First-principles data

Within DFT-r2SCAN, Hf2ZrNbN4 [#65] (-4.5% [001] uniaxial strain) is found to have a cell parameter a of 6.523 angstrom, a b-axis length of 9.065 angstrom, a unit-cell parameter c of 3.047 angstrom, a ρ_calc of 11.01 g/cm^3, an average distance from each atom to its closest neighbor of 2.232 angstrom and a shortest N–neighbor distance in the first coordination shell of 2.231 angstrom. As measured, unstrained GeS0.5Se0.5 (alloy, Pnma) has a band gap of 1.28 eV (optical absorption). ordered GeS0.5Se0.5 [#31] ((010) biaxial strain, ε = +1.2%) was studied in GW (G₀W₀@PBE), where its calculated electronic band gap equals 1.41 eV. Within rev-vdW-DF2, MoVSe4 [P-6m2] is found to have a cell parameter a of 3.311 angstrom, a unit-cell parameter c of 12.81 angstrom, a ρ_calc of 6.319 g/cm^3 and an average distance from each atom to its closest neighbor of 2.516 angstrom. Within AM05, GaB3P4 [P-43m] is found to have a mean atomic volume of 13.7 A^3/atom. Within DFT-PBEsol, wurtzite MgSe [#186] is found to have an average electron effective mass of 0.19 m_e. CoPt2Ni [#8] (-1% [100] uniaxial strain) was studied in DFT-PBE, where its magnetic moment equals 0.80 μB per atom. B4N3P [#38] was studied in PET-OMat-S (machine-learned potential), where its Voigt–Reuss–Hill shear modulus equals 225.0 GPa, its E_Hill equals 526.4 GPa, its VRH Poisson's ratio equals 0.170, its hardness (Vickers, empirical estimate) equals 33.98 GPa, its vL (polycrystal) equals 13.15 km s⁻¹ and its speed of sound (shear waves, polycrystal) equals 8.295 km s⁻¹. Experimentally, Al0.5In0.5N (alloy, wurtzite, P63mc) has an optical gap of 2.56 eV (film, sputtered on sapphire, degenerate n-type 10^20-10^21 cm-3, Burstein-Moss shifted). Within DFT-PBE, InAlN2 [P3m1] (+2% biaxial strain in the (0001) plane) is found to have a calculated electronic band gap of 0.94 eV. Within DFT-r2SCAN, LiCd3 [#225] (pressurized to 3 GPa) is found to have a mean atomic volume of 18.7 A^3/atom. InSn [#67] ((100) biaxial strain, ε = -1.5%) was studied in DFT-PBE, where its maximum first-shell bond length around indium equals 3.514 angstrom and its strain component in the direction normal to (100) equals 2.393 %. Within DFT-PBEsol, Ti3In [P63/mmc] (on the lattice of Ti3Al) (remark: doubtful: differences from other cells or methods may come from unequal k-meshes, smearings or other settings; without LO-TO splitting) is found to have an ω_max(Γ) of 292 cm^-1. Co3Al [#164] (-3% [11-20] uniaxial strain) was studied in DFT-PBE, where its mean atomic volume equals 11.4 A^3/atom. Within DFT-PBEsol, LaBiAl2O6 [#44] is found to have an average electron effective mass of 0.35 m_e. Within DFT-PBE, a nanosheet of WSSe is found to have an average electron effective mass of 0.34 m_e. Within DFT-PBE, SnSi5Ge6 [#115] is found to have a formation enthalpy of 0.06 eV atom⁻¹. Within DFT-PBE, Sn2Te2SeS [#6] is found to have a ρ_calc of 5.349 g/cm^3, an average distance from each atom to its closest neighbor of 2.780 angstrom, a cell parameter a of 6.849 angstrom, a b-axis length of 3.942 angstrom, a lattice angle β of the conventional cell of 90.11 ° and a mean distance d_avg of the 6 nearest atoms from the Sn site of 2.838 angstrom.